Simulation summary

Q: What does r²SCAN+rVV10 give for the (01-12) surface of NaPrSnSe$_3$ in P3m1, No. 156?
A: The surface energy is 0.46 J/m².

Task: estimate the r2SCAN meta-GGA result for TaMo$_3$ in Imma, No. 74.
Answer: formation energy -0.14 eV per atom

Q: What does r²SCAN+U give for Ho$_3$Ni$_2$TaO$_9$ in P2$_1$/c, No. 14?
A: The formation energy is -3.13 eV per atom.

Task: estimate the BEEF-vdW result for AlTiTaO$_6$ in Pc, No. 7.
Answer: formation energy -2.94 eV per atom

Q: What does r2SCAN meta-GGA give for Mn3Co3Ge2Si in P-62m?
A: The bulk modulus is 154 GPa.

Task: estimate the r2SCAN meta-GGA result for the (20-21) surface of OsBe in P-6m2, No. 187.
Answer: surface energy 2.59 J/m²

Task: estimate the r2SCAN meta-GGA result for MgZrTiB₆ in P6mm, no. 183.
Answer: net magnetic moment 0.00 μB per atom

Q: What does r2SCAN meta-GGA give for Zn$_2$SnAs$_2$Se in I-4m2, No. 119?
A: The formation energy is -0.45 eV per atom.

Task: estimate the r2SCAN meta-GGA result for B$_2$AsP in I-42d, No. 122.
Answer: theoretical least direct gap 1.55 eV

Q: What does r²SCAN+rVV10 give for hexagonal cesium cadmium tribromide?
A: The formation energy is -1.50 eV per atom.
In the lab, CsCdBr3 (P63/mmc) shows a formation enthalpy of -743 kJ/mol (powder, 298.1 K, solution calorimetry).

Q: What does HSE06 hybrid DFT give for Y₂ZnGaSiAsO₂ in R3m?
A: The least vertical distance from the electrons' band to the next, near its edge, in HSE06, up to 5 eV is 0.63 eV and the limited density-of-states mass of the electrons in HSE06 is 1.03 mₑ.

Q: What does r2SCAN meta-GGA give for Ca$_2$Pr$_4$Zn$_3$ in I4/mmm, No. 139?
A: The formation energy is -0.21 eV per atom.